We ran GGA-PBE on rhenium molybdenum oxide (ReMoO₅) (space group Cc) (+2% (100) biaxial strain, out-of-plane dimension fixed) and found that its electronic DOS in a window of about ±0.4 eV centered on the Fermi energy is 0.372 states/eV per atom, its energy difference ΔE with respect to the unstrained lattice is 8.820 meV/atom and its mean in-plane normal stress in the tension-positive convention is 6.280 GPa.
When ZrGe₂SiO₈ (space group C2) (biaxially strained by -1.5% in the (001) plane) is calculated with GGA-PBEsol, the cell length a is 7.294 Å, the b-axis length is 7.237 Å, the cell length c is 7.449 Å, the crystal density is 3.316 g/cm³, the mean nearest-neighbour (NN) spacing is 1.714 Å and the shortest Ge nearest-neighbour distance is 1.737 Å.
We ran GGA-PBE on rutile-type beryllium fluoride (space group P4₂/mnm) (remark: without LO-TO splitting) and found that its maximum zone-center phonon frequency (no LO-TO splitting) is 723 1/cm.
When Ruddlesden-Popper Sr₂MnO₄ is calculated with r²SCAN+rVV10 (remark: doubtful: it includes the strain energy of another functional's geometry), the ΔE_f is -2.86 eV per atom.
When BaGaGeH (space group P3m1) (biaxially strained by +3% in the (112̄0) plane) is calculated with GGA-PBE, the cell length a is 4.461 Å, the cell length c is 5.387 Å, the crystal density is 5.128 g/cm³ and the strain component in the direction normal to (112̄0) is -1.114 %. In experiments on unstrained BaGaGeH (P3m1), a = 4.334, c = 5.189 Å (diffraction).
When a free-standing 2D crystal of WSSe is calculated with GGA-PBE (remark: doubtful), the E_vac − E_VBM is 5.03 eV.
We ran GGA-PBE on MgP₂Cr₂O₁₀ (space group P1) (in the MgP₂Mo₂O₁₀ lattice) and found that its mean nearest-neighbour (NN) spacing is 1.653 Å and its average of the 6 shortest interatomic distances from the Cr site is 1.995 Å.
We ran PET-OMat-S (machine-learned potential) on the Ti-Nb-Al compound TiNbAl₂ (space group Pmmm) and found that its Hill shear modulus is 59.90 GPa, its polycrystalline Young's modulus (Hill) is 155.1 GPa, its Poisson's ratio (Voigt–Reuss–Hill average) is 0.295, its aggregate compressional wave velocity V_P is 6.490 km s⁻¹, its v_t (polycrystal) is 3.501 km s⁻¹ and its Debye characteristic temperature from elastic data is 456.6 K.
When potassium nickel oxide (K₂NiO₂) (space group I4/mmm) (biaxially strained by -3.6% in the (001) plane) is calculated with HSE03, the maximum site-projected spin moment is 1.408 Bohr magnetons.
When AuBSe₂ (space group P3m1) (biaxially strained by -4.5% in the (0001) plane) is calculated with WC, the calculated electronic band gap is 0.00 eV.
When low quartz (silica) (+1% (0001) biaxial strain, out-of-plane dimension fixed) is calculated with GGA-PBE, the calculated minimum direct band gap is 6.348 eV. Experimentally, unstrained SiO2 (P42/mnm) has an optical gap of 8.75 eV (single crystal, 290 K, optical absorption threshold).
We ran GGA-PBEsol on the Sr-Mg compound SrMg₃ (space group P6₃/mmc) (biaxially strained by +2.25% in the (0001) plane) (remark: doubtful) and found that its energy difference ΔE with respect to the unstrained lattice is 3.961 meV/atom.
We ran MS2 on Al₃As₂Sb (space group P3m1) and found that its calculated minimum direct band gap is 1.330 eV.
We ran HSE on tetragonal barium titanate (ε = +2% along [100], all other strain components zero) and found that its calculated minimum direct band gap is 3.712 eV. As measured, unstrained BaTiO3 (P4mm) has a smallest direct gap of 3.05 eV (298 K, optical absorption).
When rubidium palladium carbide (Rb₂PdC₂) (space group P3̄m1) (biaxially strained by +1.5% in the (0001) plane) is calculated with PET-MAD-S 1.6+D3(BJ) (machine-learned potential), the energy difference ΔE with respect to the unstrained lattice is 2.161 meV/atom and the mean in-plane normal stress in the tension-positive convention is 0.862 GPa.
When In₈N₅P₃ (space group P3m1) (biaxially strained by +3% in the (0001) plane) is calculated with GGA-PBE, the cell length a is 3.910 Å, the cell length c is 24.34 Å, the crystal density is 5.573 g/cm³, the mean nearest-neighbour (NN) spacing is 2.291 Å, the shortest In nearest-neighbour distance is 2.182 Å and the longest In–neighbour distance in the first coordination sphere is 2.561 Å.
We ran HSE06@PBE on H4SnN2F2 (space group C2/m) (+0.75% shear strain between [001] and [010]) and found that its calculated minimum direct band gap is 4.676 eV.
When GaAlPSb (space group Pmm2) is calculated with GGA-PBEsol (remark: doubtful: the gap is so narrow that the bands may be inverted), the conduction-band effective mass is 0.15 m_e.
When aluminum indium nitride (AlInN₂) (space group R3̄m) is calculated with GGA-PBEsol, the calculated electronic band gap is 2.08 eV. Experimentally, Al0.5In0.5N (alloy, wurtzite, P63mc) has an optical gap of 2.56 eV (film, sputtered on sapphire, degenerate n-type 10^20-10^21 cm-3, Burstein-Moss shifted).
When barium zirconium titanium oxide (Ba₃ZrTi₂O₉) (space group Amm2) (+2% (001) biaxial strain, out-of-plane dimension fixed) is calculated with LDA, the conduction-band effective mass is 1.93 m_e.
We ran PET-OMAD-S+D3(BJ) (machine-learned potential) on scandium indium aluminum nitride (Sc₃In₂Al₃N₈) (space group C2/m) (C2/m chemical order, 67% hetero-pairs) and found that its total energy with respect to the C2/m configuration with 33% unlike-atom pairs is 13.19 meV/atom.
We ran r²SCAN+rVV10 on Pb₃C₂Ge (space group P3m1) and found that its electronic DOS in a window of about ±0.4 eV centered on the Fermi energy is 0.340 states/eV per atom.
When MgGeN₂ (magnesium germanium nitride) (space group R3m) is calculated with GGA-PBEsol, the bulk modulus B is 139 GPa.
When indium gallium oxide (InGaO₃) (space group R3c) is calculated with AM05, the calculated electronic band gap is 1.67 eV. In experiments on InGaO3 (β-Ga2O3 type, C2/m), the band gap is 3.3 eV (approximate).